| Formula | Space group | System | Functional | Remark | ω_max(Γ) [cm^-1] | experiment |
|---|---|---|---|---|---|---|
| SrAgSi | P63/mmc | - | PET-OMat-S (machine-learned potential) | without LO-TO splitting | 262 | - |
| orthorhombic FeSe2 | - | at 2 gigapascals | DFT (PBEsol) | without LO-TO splitting | 335 | - |
| RuPdP (ruthenium palladium phosphide) | F-43m | - | DFT (LDA) | without LO-TO splitting | 343 | - |
| Cr3Ge (chromium germanide) | Pm-3m | - | SevenNet-0 (machine-learned potential) | without LO-TO splitting | 233 | - |
| NiCu intermetallic | Pm-3m | constrained to the PdCu lattice | DFT (PBEsol) | without LO-TO splitting | 188 | - |
| Si4GeC3 | P-43m | - | DFT (PBEsol) | without LO-TO splitting | 650 | - |
| GaTe (gallium telluride) | R-3m | - | rVV10 | without LO-TO splitting | 266 | GaTe (monoclinic layered, C2/m): highest zone-centre phonon = 283 cm⁻¹ (single crystal, 300 K, micro-Raman) |
| Na2CuAs | Cmcm | +2% uniaxial strain along [001] | DFT (PBEsol) | without LO-TO splitting | 296 | - |
| ordered HgBr1.5I0.5 | Cm | at 1 gigapascals | rVV10 | without LO-TO splitting | 199 | - |
| GaVO4 (gallium vanadium oxide) | P2/c | - | hybrid DFT (HSE06) | without LO-TO splitting | 869 | - |
| Hf3PbO8 | Immm | -3% biaxial strain in the (001) plane, other dimensions held | DFT (r2SCAN) | without LO-TO splitting | 848 | - |
| BeTe (beryllium telluride) | P-3m1 | - | r2SCAN+D3(BJ) | without LO-TO splitting | 479 | BeTe (F-43m): highest zone-centre phonon = 461 cm⁻¹ (film, Raman scattering) |